Simulation summary

We ran GGA-PBEsol on Fe5CoRh2 (space group I4/mmm) and found that its DOS near EF (about ±0.4 eV) is 0.814 states/eV per atom, its DOS spin polarization near EF is -47.85 % and its highest spin magnetic moment among all atomic sites is 2.932 Bohr magnetons.
When Mo3Rh (space group Pm-3n) is calculated with r²SCAN, the DOS near EF (about ±0.2 eV) is 1.227 states/eV per atom.
When Ti4NbMo5 (space group P4/mmm) is calculated with r²SCAN, the DOS near EF (about ±0.2 eV) is 1.468 states/eV per atom.
We ran SOGGA11 on YNiCuZn (space group R3m) and found that its V/N is 19 A^3/atom.
We ran PET-OMAD-S (machine-learned potential) on Hf3Zr2NbN6 (space group P3m1) and found that its formation enthalpy is -1.8 eV atom⁻¹.
We ran HSE on CsNbO3 (space group P4mm) and found that its V/N is 18 A^3/atom. When CsNbO3 (P21/c) is measured, the volume is 18.67 Å³/atom (diffraction).
We ran GLLB-SC on ZnGaF5 (space group Immm) (-3% axial strain in the [100] direction) and found that its computed VBM–CBM gap is 7.4 eV.
We ran PET-MAD-S 1.6 (machine-learned potential) on PdAl2 (space group Fm-3m) and found that its V/N is 17 A^3/atom.